- LaZr2Sn(001) [Cmcm], 6.6 Å slab: DFT-PBEsol density of electronic states g(E) within roughly 0.2 eV on either side of the Fermi level 1.385 states/eV per atom
- Sr2Pd(100) [I4/mcm], 14.9 Å slab: SCAN+rVV10 (remark: doubtful) density of electronic states g(E) within roughly 0.2 eV on either side of the Fermi level 0.419 states/eV per atom
- ScPtNiSn [F-43m]: r2SCAN+rVV10 density of electronic states g(E) within roughly 0.2 eV on either side of the Fermi level 0.543 states/eV per atom, Fermi-surface average of vF 4.886 10⁵ m/s
- RhPt2B(100) [Pmmn], 6.9 Å slab: DFT-r2SCAN density of electronic states g(E) within roughly 0.2 eV on either side of the Fermi level 0.745 states/eV per atom
- LaIrAl3, (100)-oriented film, ~9 Å thick, outermost Al replaced by In: DFT-PBEsol (remark: doubtful) density of electronic states g(E) within roughly 0.2 eV on either side of the Fermi level 0.721 states/eV per atom
- Mn3Pt [Pm-3m]: BEEF-vdW density of electronic states g(E) within roughly 0.2 eV on either side of the Fermi level 1.153 states/eV per atom, Fermi-surface average of vF 3.701 10⁵ m/s, spin polarization P close to the Fermi level 15.98 %, largest single-site spin moment (m_max) 0.653 μ_B [lab value: ordered moment = 3 μB (for Mn, give or take 0.3, at 77 K, by neutron diffraction, on a powder)]
- In3Te2(11-20) [R-3m], 6.5 Å slab: HISS density of electronic states g(E) within roughly 0.2 eV on either side of the Fermi level 0.187 states/eV per atom
- Mg3PtAu2 [P4/mmm]: TASK density of electronic states g(E) within roughly 0.2 eV on either side of the Fermi level 0.276 states/eV per atom
- Fe11Si(010) [Cmmm], 5.9 Å slab: DFT-HSE06 density of electronic states g(E) within roughly 0.2 eV on either side of the Fermi level 0.472 states/eV per atom, spin polarization P close to the Fermi level -48.42 %, largest single-site spin moment (m_max) 3.155 μ_B
- TiNb4Mo5 [P4/mmm], (110) surface, 9.0 Å film: DFT-r2SCAN density of electronic states g(E) within roughly 0.2 eV on either side of the Fermi level 0.942 states/eV per atom
- CaAuZn2, (010) film, about 10 Å thick (on the ordered crystal's own axes), with Mg for the outermost Ca: DFT-PBEsol (remark: doubtful) density of electronic states g(E) within roughly 0.2 eV on either side of the Fermi level 0.487 states/eV per atom
- YCuP(11-20) [P-6m2], 7.8 Å slab: HISS density of electronic states g(E) within roughly 0.2 eV on either side of the Fermi level 0.560 states/eV per atom
- Mg3Y3AgZn2(10-10) [P-62m], 19.4 Å slab: DFT (LDA) density of electronic states g(E) within roughly 0.2 eV on either side of the Fermi level 1.056 states/eV per atom
- Ta2WCo9, (0001)-oriented film, approx. thickness: 12 Å, orientation: {111} (parent cubic basis), substitution: Ir for outermost Co: OFR2 density of electronic states g(E) within roughly 0.2 eV on either side of the Fermi level 0.807 states/eV per atom
- V2FePt3 [Cmmm], (010) surface, 11.3 Å film: r2SCAN+rVV10 (remark: not the ground state; doubtful) density of electronic states g(E) within roughly 0.2 eV on either side of the Fermi level 0.826 states/eV per atom, spin polarization P close to the Fermi level -21.28 %, largest single-site spin moment (m_max) 3.122 μ_B
- YGa3 [Pm-3m]: DFT (LDA) density of electronic states g(E) within roughly 0.2 eV on either side of the Fermi level 0.401 states/eV per atom, Fermi-surface average of vF 7.775 10⁵ m/s
- BaIrPtGa2(100) [P4/nmm], 6.6 Å slab: optB88-vdW (remark: doubtful) density of electronic states g(E) within roughly 0.2 eV on either side of the Fermi level 0.474 states/eV per atom
- Fe2Co3, (0001)-oriented film, approx. thickness: 10 Å, orientation: {111} (parent cubic basis), substitution: Mn for outermost Fe: DFT-PBEsol (remark: doubtful) density of electronic states g(E) within roughly 0.2 eV on either side of the Fermi level 1.637 states/eV per atom, spin polarization P close to the Fermi level -24.53 %, largest single-site spin moment (m_max) 1.418 μ_B
- CaCd2 [P63/mmc], (10-10) surface, 15.4 Å film: v2-sregTM density of electronic states g(E) within roughly 0.2 eV on either side of the Fermi level 0.543 states/eV per atom
- CoPt, (10-10) film, about 9 Å thick, with Al for the outermost Pt: DFT-HSE06 density of electronic states g(E) within roughly 0.2 eV on either side of the Fermi level 0.345 states/eV per atom, spin polarization P close to the Fermi level -8.61 %, largest single-site spin moment (m_max) 2.341 μ_B
- Ag2Al(100) [C2/c], 10.6 Å slab: BEEF-vdW density of electronic states g(E) within roughly 0.2 eV on either side of the Fermi level 0.218 states/eV per atom
- YPt4Ge, (001)-oriented film, film thickness ~14 Å, plane indexed on the ordered lattice, La replacing the outermost Y atoms: DFT-PBEsol density of electronic states g(E) within roughly 0.2 eV on either side of the Fermi level 0.397 states/eV per atom
- β-ThSi2: DFT (LDA) density of electronic states g(E) within roughly 0.2 eV on either side of the Fermi level 0.539 states/eV per atom, Fermi-surface average of vF 5.981 10⁵ m/s
- Sc3FeC4(010) [Immm], 8.6 Å slab: DFT-PBEsol density of electronic states g(E) within roughly 0.2 eV on either side of the Fermi level 0.588 states/eV per atom, spin polarization P close to the Fermi level -12.77 %, largest single-site spin moment (m_max) 0.584 μ_B